Simulation summary

zinc blende cadmium sulfide (space group F-43m) (ε_[110] = +2%, uniaxial) was studied in HSE06, where its calculated E<sub>g</sub> equals 2.0 eV. Experimentally, unstrained CdS (sphalerite, F-43m) has a band gap of 2.42 eV (298 K). gadolinium niobate (GdNbO<sub>4</sub>) (space group C2/c) was studied in HSE06 (remark: doubtful: the k-points may have missed a band edge, or a crossing of bands), where its calculated E<sub>g</sub> equals 5.2 eV. Experimentally, it has a band gap of 4.93 eV (monoclinic fergusonite, powder, UV-vis diffuse reflectance). Within r2SCAN, ordered Ba<sub>0.25</sub>Sr<sub>0.75</sub>O<sub>2</sub> (space group Fmmm) (ε_[001] = -1%, uniaxial) is found to have a calculated E<sub>g</sub> of 2.6 eV. Within HSE06, potassium mercury tin selenide (K<sub>2</sub>HgSnSe<sub>4</sub>) (space group I-42m) is found to have a calculated E<sub>g</sub> of 2.4 eV. In experiments on K2HgSnSe4 (tetragonal), the band gap is 2.01 eV. HfCdMg2 (space group P4/mmm) was studied in r2SCAN, where its calculated E<sub>g</sub> equals 0.0 eV. Within HISS, intermetallic LaCdGa (space group P6<sub>3</sub>/mmc) is found to have a calculated E<sub>g</sub> of 0.0 eV. Within OFR2, TaRuN (space group P4/nmm) is found to have a calculated E<sub>g</sub> of 0.0 eV. Within PBEsol+DMFT, MgIrRuMnC (space group Pmmm) (remark: not the ground state) is found to have a calculated E<sub>g</sub> of 0.0 eV. Within LDA, intermetallic AuCu<sub>7</sub> (space group Fm-3m) is found to have a calculated E<sub>g</sub> of 0.0 eV. zirconium vanadium platinum selenide (ZrVPt<sub>2</sub>Se<sub>8</sub>) (space group P2/m) was studied in GAM, where its calculated E<sub>g</sub> equals 0.0 eV. barium copper phosphide (Ba<sub>2</sub>CuP<sub>2</sub>) (space group Cmc2<sub>1</sub>) (applied [100]–[001] shear of +3%) was studied in optPBE-vdW, where its calculated E<sub>g</sub> equals 0.0 eV. TiPt9Cu2 (space group I4/mmm) (I4/mmm order with 67% unlike pairs) was studied in r2SCAN, where its calculated E<sub>g</sub> equals 0.0 eV. Within HSE06, BaScSiF (space group P4/nmm) is found to have a calculated E<sub>g</sub> of 1.4 eV. L12 Ni<sub>3</sub>In (applied [001]–[110] shear of +3%) was studied in HSE06, where its calculated E<sub>g</sub> equals 0.0 eV. Experimentally, unstrained Ni3In (P63/mmc) has a band gap of 0 eV (a metal, no gap). Ga<sub>5</sub>AlP<sub>2</sub>As<sub>4</sub> (space group Pmm2) (applied [010]–[001] shear of +3.6%) was studied in PBEsol, where its calculated E<sub>g</sub> equals 0.9 eV. Within r2SCAN+rVV10, Ni2CuAl4 (space group R-3m) is found to have a calculated E<sub>g</sub> of 0.0 eV.